| formula | symmetry | case | method | remark | result | experimental value |
|---|---|---|---|---|---|---|
| Ti2ZrMoTe8 | P2/m, no. 10 | - | rVV10 | - | volume per atom 28.4 Å^3/atom | - |
| W5TiN6 | P3m1, no. 156 | - | TASK | - | D(E) averaged from about 0.4 eV below to about 0.4 eV above E_F 0.528 states/eV per atom | - |
| Mg4CdBeS6 | P2/m, no. 10 | - | MACE-MPA-0 (machine-learned potential) | - | volume per atom 17.9 Å^3/atom | - |
| ScAlO3 | P21/m, no. 11 | - | GAM | - | volume per atom 12.2 Å^3/atom | ScAlO3 (Pnma): volume = 9.30 Å³/atom (293 K, diffraction) |
| C4Cl3CoO4Pb | R3, no. 146 | - | M11 | - | calculated smallest direct gap 8.530 eV | - |
| Cd2GeSiN4 | I-42m | +1.5% biaxial strain in the (001) plane | HSE06 | - | calculated smallest direct gap 1.791 eV | - |
| PbCoS2 | P4/nmm, no. 129 | spins alternating (100) planes | AM05 | doubtful | magnetic moment 0.00 μB/atom | - |
| AlAsSSe3 | P1, no. 1 | +1.6% uniaxial strain along [010] | QSGW | - | calculated smallest direct gap 3.073 eV | - |
| FeIr3Ga2 | P4/mmm, no. 123 | - | PBEsol+DMFT | - | max. long-lived d moment (PM state) 2.858 μ_B; largest instantaneous d-shell magnetic moment 3.010 μ_B | - |
| V2Cr2Al5 | Immm, no. 71 | +1% biaxial strain in the (001) plane | PET-OMat-S (machine-learned potential) | - | E_strain 1.985 meV per atom; mean biaxial stress (tension positive) 2.224 GPa | - |
| LiAcFeH6 | P3m1 | -1% uniaxial strain along [0001] | r²SCAN | - | volume per atom 9.8 Å^3/atom | - |
| tetragonal SrTiO3 | - | - | LDA | - | calculated electronic band gap 1.90 eV | band gap = 3.25 eV (perovskite, single crystal, 8 K, time-gated photoluminescence) |
| orthorhombic KCNS | - | +3% uniaxial strain along [100], other dimensions held | PBEsol | - | E_strain 1.413 meV per atom; longitudinal stress in uniaxial tension (+) or compression (−) 0.846 GPa | - |
| TiFeN | P4/nmm, no. 129 | spins up-up-down-down | r²SCAN | - | magnetic moment 0.00 μB/atom | - |
| NbMoCr3C2 | Cm | +2% uniaxial strain along [001] | r2SCAN+rVV10 | doubtful: the average over energy may be far from the value at the Fermi level itself, and can even change the other way | D(E) averaged from about 0.2 eV below to about 0.2 eV above E_F 0.598 states/eV per atom | - |
| FeCo4AgGa2 | P4/mmm, no. 123 | - | PBEsol | - | ΔH_f -0.05 eV/atom | - |
| GeSi8C | R3m, no. 160 | - | PET-OMat-S (machine-learned potential) | - | isotropic shear modulus μ (Hill approximation) 56.89 GPa; Hill-averaged Young's modulus 140.9 GPa; second-order elastic constant C11 158.4 GPa; second-order elastic constant C12 52.81 GPa; second-order elastic constant C13 45.87 GPa; second-order elastic constant C33 207.6 GPa | - |
| SnSi6C3Ge4 | Imm2 | - | LDA | doubtful: it includes the strain energy of another functional's geometry | ΔH_f 0.33 eV/atom | - |
| SrRuFeO6 | P-31c, no. 163 | -4.5% biaxial strain in the (0001) plane | HSE06 | doubtful: two programs disagree under PBEsol | largest atomic spin magnetic moment 2.614 μ_B; E_strain 46.68 meV per atom | - |
| Pb2FeTaO6 | Pmm2, no. 25 | -1% uniaxial strain along [001] | PBEsol | not the ground state | volume per atom 12.5 Å^3/atom | - |
| Li3VO4 | P2/c, no. 13 | -1% uniaxial strain along [010] | sX-LDA | - | calculated smallest direct gap 3.885 eV | unstrained Li3VO4 (Pmn21): optical gap = 3.87 eV (single crystal, UV-visible transmission edge) |
| TiRhCoCd | F-43m, no. 216 | - | PET-OMat-S (machine-learned potential) | - | ΔH_f -0.26 eV/atom | - |
| ordered MgSb0.5P1.5 | Cmc21, no. 36 | - | PBEsol | - | isotropic aggregate V_S 2.609 km s⁻¹; θ_D from the mean sound velocity 299.2 K | - |
| Ba3Mg2Cu2As4 | P-3m1, no. 164 | - | PBEsol | - | ΔH_f -0.85 eV/atom | - |
| Sc6CrIr5 | Immm, no. 71 | at 1.5 GPa | r²SCAN | - | a-axis length 4.551 Å; b 6.475 Å; c lattice constant 13.68 Å; crystallographic density D_x 10.57 g/cm^3; average distance from each atom to its closest neighbor 2.777 Å; shortest bond length from Ir to its first coordination sphere 2.765 Å | - |
| L12 NbAl3 | - | - | HSE06 | - | D(E) averaged from about 0.2 eV below to about 0.2 eV above E_F 0.423 states/eV per atom; average electron speed at the Fermi level 6.589 10⁵ m/s | - |
| LiMgCu12Al2 | Imm2, no. 44 | +1.6% biaxial strain in the (010) plane, other dimensions held | PBEsol | - | D(E) averaged from about 0.4 eV below to about 0.4 eV above E_F 0.278 states/eV per atom; E_strain 5.726 meV per atom; mean biaxial stress (tension positive) 4.603 GPa | - |
| HfMoSi2C4 | P3m1, no. 156 | - | MACE-MPA-0 (machine-learned potential) | doubtful: it relaxed to a cell whose proportions differ from the given one's by over 8% | volume per atom 12.3 Å^3/atom | - |
| ordered MoSSe0.5Te0.5 | P3m1, no. 156 | -2% biaxial strain in the (0001) plane | LDA | - | calculated electronic band gap 0.57 eV | - |
| Pt2Zn | P63/mmc, no. 194 | - | HSE06 | - | D(E) averaged from about 0.2 eV below to about 0.2 eV above E_F 0.449 states/eV per atom | - |
| BaTa2Se2S4 | Cm, no. 8 | - | HSE06 | - | calculated smallest direct gap 1.866 eV; m_h* (harmonic average over directions) 0.531 m_0 | - |
| TaSn2PtTe8 | P3m1, no. 156 | - | HSE06 | - | calculated electronic band gap 0.00 eV | - |